Simulation summary

Within HLE16, TeAsI in P21/m (+1.2% biaxial strain in the (100) plane) is found to have a calculated E_g of 1.22 eV.
Within HSE06+D3(BJ), InNbS3 in P2_1/m (biaxial ε_∥ = -0.5%, (100) plane) is found to have a calculated E_g of 0.00 eV.
Within DSH, Cs2CuAuC4 in P4/mmm is found to have a calculated E_g of 4.14 eV.
PbZn2STe2 in Imm2 was studied in PBEsol, where its calculated E_g equals 0.84 eV.
Within LDA (VWN), a nanosheet of InS is found to have a calculated E_g of 1.60 eV.
Within r2SCAN+D3(BJ), Ca4ZnCu5In2 in Amm2 (in the Ca4ZnCu5Al2 lattice) is found to have a calculated E_g of 0.00 eV.
ZnH12TeO9 in R3 was studied in PBEsol+D3, where its calculated E_g equals 4.14 eV.
Cs2Li2RhO4 in Immm (biaxial ε_∥ = +1%, (001) plane) was studied in PBEsol, where its calculated E_g equals 0.00 eV.
V3Co in Pm-3n (-2% biaxial strain in the (110) plane) was studied in HISS, where its calculated E_g equals 0.00 eV.
Within HSE06, Pb3Sb2O8 in C2/m is found to have a calculated E_g of 3.03 eV.
Experimentally, MgBi2O6 (trirutile, P42/mnm) has a band gap of 1.61 eV. Within SOGGA, MgBi2O6 in P-42_1m is found to have a calculated E_g of 0.00 eV.
Experiment gives PtAl2 (Fm-3m) a band gap of 0 eV (a metal, no gap). PtAl2 in I4/mmm was studied in HSE06, where its calculated E_g equals 0.00 eV.
As measured, unstrained Ga5PAs4 (alloy, F-43m) has a band gap of 1.62 eV (300 K). Within LDA, Ga5PAs4 in Imm2 (biaxial ε_∥ = +3%, (001) plane) is found to have a calculated E_g of 0.25 eV.
Experimentally, unstrained Se (P3121) has a band gap of 1.74 eV. Within PBEsol, trigonal Se in P3_121 (sheared by +4.5% between the [11-20] and [0001] axes) (remark: doubtful: the result may owe much to the strain of another method's geometry) is found to have a calculated E_g of 1.10 eV.
Within HSE12, BaTeF6 in C2/m is found to have a calculated E_g of 6.03 eV.
ReFeAl in I4mm (in the MnFeAl lattice) was studied in PBEsol, where its calculated E_g equals 0.00 eV.